DFT results

At the r2SCAN level, Al2 O5 Sr2 (#12) shows a volume of 13 Å³/atom.

According to HSE06, TaV5W2 (I4/mmm) has a volume of 14 Å³/atom.

According to HSE06, Ca1 Se1 Sr1 Te1 (#160) has a volume of 32 Å³/atom.

According to LDA, Ca1 Ni3 Zn2 (#191) has a volume of 14 Å³/atom.

At the PET-MAD-S 1.6 (machine-learned potential) level, Ag1 Sc1 Y2 (#123) shows a volume of 27 Å³/atom.

At the LDA level, HgTe (Pnma) shows a volume of 31 Å³/atom. In the lab, HgTe (F-43m) shows a volume of 33.50 Å³/atom (diffraction).

According to r2SCAN, B1 Ga1 P2 (#156) (+1% strain applied along the [1-100] axis) has a volume of 16 Å³/atom.

According to PET-OMat-S (machine-learned potential), Ag2 Ge1 Hg1 S3 Te1 (#8) has a volume of 26 Å³/atom.

According to PBEsol, ordered Mg0.2Hg0.8Se (#82) has a volume of 28 Å³/atom.

According to r²SCAN+D3(BJ), Cl1 Sb1 Se1 (#12) has a volume of 28 Å³/atom.

According to r2SCAN, F6 Rb1 Sc1 Sn1 (#1) (remark: doubtful) has a volume of 17 Å³/atom.

At the PET-OMat-S (machine-learned potential) level, Pb3Sn2SeTe4 (I4mm) (at 6 GPa) shows a volume of 30 Å³/atom.

At the r²SCAN+D4 level, ordered Al1.5In0.5S3 (#8) ((001)-plane biaxial strain: +3%) shows a volume of 26 Å³/atom.

According to PET-OMAD-S (machine-learned potential), Al1 As3 Ga2 (#25) has a volume of 23 Å³/atom.

According to rev-vdW-DF2, TeS2 (P-3m1) (+1.5% biaxial strain in the (0001) plane) has a volume of 25 Å³/atom.

According to PET-MAD-S 1.6 (machine-learned potential), Ge1 Te2 (#92) has a volume of 35 Å³/atom.

According to SevenNet-0 (machine-learned potential), V2MoCr (Cmmm) has a volume of 13 Å³/atom.

According to LDA, AgScSe2 (R-3m) has a volume of 25 Å³/atom.

At the MS-B86bl level, HfZrMoRh (P4mm) shows a volume of 18 Å³/atom.

At the r2SCAN level, Cs2ZrBr6 (P-3m1) shows a volume of 36 Å³/atom.

At the PET-OMat-S (machine-learned potential) level, In5As4Sb (I-4m2) shows a volume of 31 Å³/atom.

At the r²SCAN+D4 level, Ag2 La3 Li1 O6 (#12) shows a volume of 19 Å³/atom.

According to PET-OMat-S (machine-learned potential), MgGeO3 ilmenite (+0.5% strain applied along the [0001] axis) has a volume of 10 Å³/atom. Measurements on unstrained MgGeO3 (R-3) find a volume of 9.67 Å³/atom (diffraction).

At the PBEsol level, Ag1 Al6 (#12) shows a volume of 16 Å³/atom.

At the MACE-MPA-0 (machine-learned potential) level, SrCuAlSi2 (I-4m2) shows a volume of 19 Å³/atom.

According to PBEsol, Au3 Nb1 S2 Se1 Te1 (#8) has a volume of 26 Å³/atom.

At the r²SCAN+D3(BJ) level, Al1 Au1 Se2 (#122) shows a volume of 24 Å³/atom.

At the HSE12+SOC level, In2 O6 W1 (#162) shows a volume of 12 Å³/atom.

At the LDA level, Cd4ZnSeTe4 (I-4m2) shows a volume of 31 Å³/atom.

According to PET-MAD-S 1.6+D3(BJ) (machine-learned potential), Pt1 Se1 Sr2 (#166) has a volume of 29 Å³/atom.

According to r2SCAN, ordered NbAs0.125P0.875 (#35) (at a pressure of 6 GPa) has a volume of 16 Å³/atom.

At the r²SCAN+rVV10 level, Mn1 Na2 S4 Sn1 (#82) ((001)-plane biaxial strain: +3%) (remark: doubtful: it relaxed to a cell whose proportions differ from the given one's by over 8%) shows a volume of 24 Å³/atom.